We ran r2SCAN+U on Sm4Ni4O11 [P-1] (remark: 4f levels left out) and found that its computed minimum direct band gap is 0.13 eV.

We ran r²SCAN on cadmium thiogallate (CdGa2S4) [P-42c] and found that its computed minimum direct band gap is 2.34 eV. Experiment gives CdGa2S4 (I-4) a smallest direct gap of 3.44 eV (optical absorption).

When Cs4I3Cl [P4/mmm] is calculated with HSE, the computed minimum direct band gap is 5.01 eV.

When BeNiO3 [P63/mmc] (no spin) is calculated with r²SCAN, the computed minimum direct band gap is 1.10 eV.

We ran HSE on rock-salt NaF [Fm-3m] and found that its computed minimum direct band gap is 8.47 eV, its mass per unit volume is 2.80 g cm⁻³ and its E_hull (compound itself excluded from the hull) is -640 meV per atom. In the lab, NaF (Fm-3m) shows an optical gap of 10.6 eV (lowest absorption peak) and a density of 2.8 g/cm³ (villiaumite, mineral specific gravity).

When Li10Zn2O7 [P-1] is calculated with HSE, the computed minimum direct band gap is 5.08 eV.

When Pb3Pa2O8 [I4/mmm] is calculated with HSE, the computed minimum direct band gap is 3.13 eV.

When LiThNSe [P4/nmm] is calculated with r2SCANh, the computed minimum direct band gap is 3.29 eV, the computed E_g (with SOC) is 3.12 eV, the mass per unit volume is 7.30 g cm⁻³ and the E_hull (compound itself excluded from the hull) is -4 meV per atom.

We ran HSE on Mg2Al2Se5 [C2] and found that its computed minimum direct band gap is 3.25 eV.

When HgO [Ama2] is calculated with rev-vdW-DF2, the computed minimum direct band gap is 1.44 eV.

We ran r²SCAN on Na2RuTeO6 [R3] and found that its computed minimum direct band gap is 0.72 eV.

When Al2HfO5 [Cmcm] is calculated with GGA-PBE, the computed minimum direct band gap is 4.98 eV.